Simulation summary

B3LYP predicts that olivine magnesium orthosilicate has a heat of formation of -3.1 eV atom⁻¹. Measurements on it find a formation enthalpy of -3.2255 eV/atom (forsterite, 298 K).

BLYP predicts that L21 Pd2ZrIn has a cell volume per atom of 19 Å³/atom.

PBEsol, at 300 K with vibrations, on the crystal relaxed again in that predicts that manganese aluminate spinel in Fd-3m has a cell volume per atom of 10 Å³/atom.

revTPSS gives zinc blende beryllium sulfide in F-43m a cell volume per atom of 14 Å³/atom.

optB86b-vdW predicts that alpha-cesium chloride in Pm-3m has a G_iso of 12.1 GPa, an E (polycrystalline average) of 30.1 GPa, a Poisson's ratio (polycrystalline average) of 0.245, a stiffness matrix element C11 of 38.9 GPa, a stiffness matrix element C12 of 10.1 GPa and a stiffness matrix element C13 of 10.1 GPa. In the lab, CsCl (Pm-3m) shows a shear modulus of 10 GPa (cubic, 293 K, polycrystal average from single-crystal data), a Young's modulus of 25 GPa (cubic, polycrystal, 293 K), a Poisson's ratio of 0.27 (cubic, 293 K, polycrystal average from single-crystal data), a C11 of 36.64 GPa (CsCl type, single crystal, 298 K, adiabatic) and a C12 of 9.2 GPa (single crystal, 293 K, ultrasonic).

r2SCAN+U+rVV10 predicts that triclinic CuSO4·5H2O in P-1 has a cell volume per atom of 8 Å³/atom. Experiment gives it a volume of 8.55 Å³/atom (295 K, diffraction).

HSE predicts that monoclinic K2Sn2S5 in C2/c has a computed min. direct gap of 2.65 eV.

HSE predicts that orthorhombic iron orthotitanate in Imma has a lattice parameter a of 5.863 Å, a unit-cell edge length b of 5.952 Å and a c-axis length of 8.881 Å.

HSE06+D3 gives orthorhombic strontium indate in Pnma a cell volume per atom of 13 Å³/atom. Experiment gives it a volume of 13.10 Å³/atom (diffraction).

r2SCAN+D3 gives spinel cobalt chromite (remark: D3 may have made this false) a magnetic moment of 0.4 μB per atom. In experiments on it, the saturation moment per atom is 0.01143 μB (normal cubic spinel, single crystal, magnetometry).

RPBE gives triclinic FeGe(OH)6 in P1 a magnetic moment of 0.1 μB per atom.

GGA-PBEsol gives wurtzite gallium nitride in P63mc a computed min. direct gap of 1.88 eV. When it is measured, the band gap is 3.34 eV.

vdW-DF-cx gives 211 MAX phase chromium aluminum carbide a stiffness matrix element C33 of 366 GPa, a stiffness matrix element C44 of 140 GPa and a stiffness matrix element C66 of 146 GPa.

HSE06+D3 predicts that Ni4B3 in Pnma has a lattice parameter a of 11.715 Å, a unit-cell edge length b of 2.928 Å and a c-axis length of 6.433 Å. As measured, it has a = 11.954, b = 2.982, c = 6.568 Å (diffraction, on the paper's own axes).

BEEF-vdW predicts that RhGe in Pnma has a heat of formation of -0.5 eV atom⁻¹. Experiment gives it a formation enthalpy of -110 kJ/mol (by direct synthesis calorimetry).

HSE gives orthorhombic Cd4P2I3 in Pbca (structure from r2SCAN with the rVV10 vdW correction) a computed band-gap energy of 2.4 eV.